DFT results

According to DFT-HSE06, BeHg2Zn2Se5 (I-4m2) (ε_[100] = -1.2%, uniaxial) (remark: without LO-TO splitting) has a highest zone-center phonon of 484 cm⁻¹.
At the PET-OMat-S (machine-learned potential) level, YCu4Zn2 (I4/mmm) (remark: without LO-TO splitting) shows a highest zone-center phonon of 266 cm⁻¹.
According to PET-MAD-S 1.6 (machine-learned potential), β-MoB2 (R-3m) (at 10 GPa) (remark: without LO-TO splitting) has a highest zone-center phonon of 943 cm⁻¹.
According to MACE-MPA-0 (machine-learned potential), TiMo5Sb2 (P-4m2) (remark: without LO-TO splitting) has a highest zone-center phonon of 233 cm⁻¹.
According to PET-MAD-S 1.6 (machine-learned potential), SrThF6 (R-3) (remark: without LO-TO splitting) has a highest zone-center phonon of 587 cm⁻¹.
According to WC, In2AlGaTe4 (I-42m) (remark: without LO-TO splitting) has a highest zone-center phonon of 322 cm⁻¹.
According to DFT-r2SCAN, Cd3Y6Al2In (Immm) (remark: without LO-TO splitting) has a highest zone-center phonon of 236 cm⁻¹.
At the PET-OMAD-S (machine-learned potential) level, CuGe4S2Se3 (R3m) (remark: without LO-TO splitting) shows a highest zone-center phonon of 232 cm⁻¹.
According to MACE-MPA-0 (machine-learned potential), hexagonal iron germanide (P6/mmm) ((10-10) biaxial strain, ε = -3%) (remark: without LO-TO splitting) has a highest zone-center phonon of 356 cm⁻¹. As measured, unstrained FeGe (cubic B20, P213) has a highest zone-centre phonon of 290 cm⁻¹ (single crystal, far-infrared reflectivity).
At the r²SCAN+D3(BJ) level, SrV2O6 (C2/m) (remark: without LO-TO splitting) shows a highest zone-center phonon of 927 cm⁻¹.
According to PET-OMAD-S (machine-learned potential), half-Heusler ZrPtPb (remark: without LO-TO splitting) has a highest zone-center phonon of 173 cm⁻¹.
At the PET-OMat-S (machine-learned potential) level, MnSi2 (P6422) (on the lattice of VSi2) (remark: without LO-TO splitting) shows a highest zone-center phonon of 406 cm⁻¹.
At the DFT-r2SCAN level, BaSeBr (Immm) (in the BaSeI lattice) (remark: without LO-TO splitting) shows a highest zone-center phonon of 279 cm⁻¹.
According to DFT-PBEsol, Ga2AlB2Sb5 (R3m) (remark: without LO-TO splitting) has a highest zone-center phonon of 565 cm⁻¹.
At the PET-MAD-S 1.6 (machine-learned potential) level, MgLuCuP2 (P3m1) (remark: without LO-TO splitting) shows a highest zone-center phonon of 361 cm⁻¹.
At the WC level, cooperite (platinum(II) sulfide) (-1.5% [100] uniaxial strain, lateral dimensions fixed) (remark: without LO-TO splitting) shows a highest zone-center phonon of 481 cm⁻¹.
According to DFT-PBEsol, Hg4CdSe2Te3 (Imm2) (+0.5% biaxial strain in the (010) plane) (remark: without LO-TO splitting) has a highest zone-center phonon of 169 cm⁻¹.
According to DFT-PBEsol, Mg2Cd2Zn2Te5S (C2) (remark: without LO-TO splitting) has a highest zone-center phonon of 311 cm⁻¹.
According to DFT-r2SCAN, Zr3AgZn2 (P4/mmm) (biaxially strained by +1.6% in the (001) plane, cell otherwise fixed) (remark: without LO-TO splitting) has a highest zone-center phonon of 173 cm⁻¹.
According to PET-OMAD-S (machine-learned potential), MnP-type WP (Pnma) (+3% biaxial strain in the (001) plane) (remark: without LO-TO splitting) has a highest zone-center phonon of 413 cm⁻¹.
According to DFT-PBEsol, NiAs-type scandium monotelluride (remark: without LO-TO splitting) has a highest zone-center phonon of 229 cm⁻¹.
According to DFT-r2SCAN, MgCd2S2Se (I-4m2) ((001) biaxial strain, ε = +2.4%) (remark: without LO-TO splitting) has a highest zone-center phonon of 334 cm⁻¹.
According to DFT-PBEsol, Ba2SrCa (Cmmm) (remark: without LO-TO splitting) has a highest zone-center phonon of 117 cm⁻¹.
According to DFT-r2SCAN, Zn2HfO4 (Cmmm) (remark: doubtful: two programs disagree under PBEsol; without LO-TO splitting) has a highest zone-center phonon of 692 cm⁻¹.
According to DFT-r2SCAN, HfTi2O6 (P-31m) (remark: without LO-TO splitting) has a highest zone-center phonon of 770 cm⁻¹.
According to DFT-HSE06, A15 Nb3Au ((110) biaxial strain, ε = +1%) (remark: without LO-TO splitting) has a highest zone-center phonon of 205 cm⁻¹.
According to PET-OMAD-S (machine-learned potential), Hg4SSeTe2 (P3m1) (remark: without LO-TO splitting) has a highest zone-center phonon of 246 cm⁻¹.
At the DFT-HSE06 level, wurtz-stannite Ag2CdSiS4 (+2.4% shear deformation between [010] and [100]) (remark: without LO-TO splitting) shows a highest zone-center phonon of 528 cm⁻¹.
According to PET-MAD-S 1.6 (machine-learned potential), FeRu3Ga12 (Amm2) ((001) biaxial strain, ε = +2.4%) (remark: without LO-TO splitting) has a highest zone-center phonon of 321 cm⁻¹.
According to DFT-r2SCAN, SiGe3 (I-42d) (remark: without LO-TO splitting) has a highest zone-center phonon of 400 cm⁻¹.
According to BLYP, RbBrF2 (P6_3/mmc) (remark: doubtful: it relaxed to a cell whose proportions differ from the given one's by over 8%; without LO-TO splitting) has a highest zone-center phonon of 476 cm⁻¹.
At the r²SCAN+D3(BJ)-ATM level, ZnGa2S2Te2 (C2) (remark: without LO-TO splitting) shows a highest zone-center phonon of 327 cm⁻¹.